DFT results

HSE06 predicts that Ba2(SO4)2·H2O (P3121) has a computed minimum direct energy gap of 7.31 eV.

HSE06 gives SbO(SO4)F (P21/c) a computed minimum direct energy gap of 4.47 eV.

HSE06 gives Na5InO4 (Pmmn) a computed minimum direct energy gap of 3.33 eV and a computed Eg (with SOC) of 3.32 eV.

HSE06 predicts that Bi7RuO8(NO3)8 (Cm) has a computed minimum direct energy gap of 2.82 eV.

HSE06 predicts that CaY5Be4P8ON21 (Cm) has a computed minimum direct energy gap of 3.63 eV and a computed Eg (with SOC) of 3.58 eV.

r2SCAN gives monoclinic GaAlO3 (C2/m) a computed minimum direct energy gap of 4.07 eV. In the lab, GaAlO3 (alloy, R-3c) shows a band gap of 6.45 eV (film, XPS energy-loss onset).

HSE06 predicts that Li2CaTiO4 (P3121) has a computed minimum direct energy gap of 6.37 eV.

HSE06 predicts that yttrium vanadate (I41/amd) has a computed minimum direct energy gap of 4.59 eV, a ρ of 4.26 g/cm3 and an E_compound − E_competing phases of -201 meV/atom. Measurements on it find a band gap of 3.8 eV (zircon, single crystal, optical absorption and reflectance) and a density of 4.23 g/cm³ (zircon, single crystal).

HSE06 predicts that Ca2SbI (R-3m) has a computed minimum direct energy gap of 2.17 eV.

HSE06 predicts that ZnGe2S3 (Imm2) has a computed minimum direct energy gap of 2.89 eV and a computed Eg (with SOC) of 2.36 eV.

HSE06 gives CuSi2N3 (Cmc21) a computed minimum direct energy gap of 3.76 eV.

HSE06 gives Ba3Ga4O9 (P-1) a computed minimum direct energy gap of 4.76 eV, a computed Eg (with SOC) of 4.69 eV, a ρ of 5.15 g/cm3 and an E_compound − E_competing phases of -30 meV/atom.